Computed values

With r2SCAN, we obtain for Y2ThS4 [P4/mmm] a crystal density of 5.21 g cm⁻³, an atomisation energy per atom of 5.94 eV/atom and a D(E_F) of 0.284 per eV per atom. With r2SCAN+U, we obtain for Ca5MnO6 [C2/m] a current spin polarization along the optimal direction of 0.0 %, a largest altermagnetic band splitting of 0.00 eV and an average altermagnetic spin splitting of 0.000 eV. Calculations on barium thioaluminate [Cccm] with diffusion Monte Carlo on cohesion (with LDA's fixed nodes, against r2SCAN) yield a ΔE_coh (DMC − DFT) of 0.01 eV/atom. With r2SCAN, we obtain for ZnW2O4 [Fd-3m] a calculated electronic band gap of 0.00 eV. With r2SCAN, we obtain for Na2La2SnGe [Pmm2] a crystal density of 4.97 g cm⁻³, an atomisation energy per atom of 3.45 eV/atom and a D(E_F) of 0.063 per eV per atom. Calculations on hexagonal BaTiO3 [P63/mmc] with HSE06 yield a volume of 13.1 Å³/atom. Experimentally, BaTiO3 (P63/mmc) has a volume of 13.21 Å³/atom (296 K, diffraction). Calculations on Eu2PI2 [P-3m1] with PBE yield a crystal density of 5.19 g cm⁻³, an energy relative to competing phases of 4 meV per atom, an atomisation energy per atom of 3.46 eV/atom and a D(E_F) of 1.43 per eV per atom. Calculations on 2H-barium manganite [P63/mmc] with r2SCAN yield a crystal density of 5.88 g cm⁻³ and an atomisation energy per atom of 5.38 eV/atom. When BaMnO3 (β, hexagonal, P63/mmc) is measured, the density is 6.07 g/cm³ (pycnometry). Calculations on TmTaRu2 [Fm-3m] with r2SCAN (remark: 4f moments left out) yield a net magnetization of 0.00 μB per atom. Calculations on GdAuGa [Pnma] with r2SCAN yield a ΔH_f of -0.85 eV/atom. Calculations on TaC [P63/mmc] with r2SCAN yield a crystal density of 14.45 g cm⁻³, an energy relative to competing phases of 114 meV per atom, an atomisation energy per atom of 8.36 eV/atom and a D(E_F) of 0.30 per eV per atom. When TaC (NaCl type, Fm-3m) is measured, the cohesive energy is 8.49 eV per atom. When TaC (cubic, Fm-3m) is measured, the density is 14.4 g/cm³ (theoretical). With r2SCAN+rVV10, we obtain for NaLiBe2As2 [P-3m1] a ΔH_f of -0.54 eV/atom. With r2SCAN, we obtain for sodium bismuth sulfide [R-3m] a volume of 23.9 Å³/atom. With PBE, we obtain for GdGa2 [P63/mmc] a net magnetization of 0.00 μB per atom. With r2SCAN+U, we obtain for nickel monoxide [P63/mmc] a volume of 9.2 Å³/atom. Measurements on NiO (Fm-3m) find a volume of 9.11 Å³/atom (diffraction). Calculations on Ra2Mn2O5 [I4/mmm] with r2SCAN yield a net magnetization of 0.00 μB per atom. Calculations on cesium thorate [Cmc21] with r2SCAN+rVV10 yield a volume of 24.6 Å³/atom. Calculations on NaH4BO4 [Cc] with HSE06 yield a calculated electronic band gap of 6.88 eV. Calculations on LiLa2MoO6 [P21/c] with a test of r2SCAN+U's magnetic order (no splitting calculated) yield an average altermagnetic spin splitting (HSE06) of 0.000 eV. With r2SCAN, we obtain for Pt8Si3 [I4/mmm] a crystal density of 15.64 g cm⁻³, an atomisation energy per atom of 6.05 eV/atom and a D(E_F) of 0.32 per eV per atom. Calculations on Fe3Br6Cl2 [P1] with r2SCAN yield a crystal density of 3.83 g cm⁻³ and an atomisation energy per atom of 3.02 eV/atom. Calculations on Sc4NiC2O [Pmma] (no spin) with r2SCAN yield a crystal density of 4.23 g cm⁻³, an atomisation energy per atom of 6.11 eV/atom and a D(E_F) of 0.224 per eV per atom. With r2SCAN, we obtain for HfNiBe [P4/nmm] a volume of 13.4 Å³/atom. With r2SCAN, we obtain for YZnAlSi2 [P3m1] a net magnetization of 0.00 μB per atom.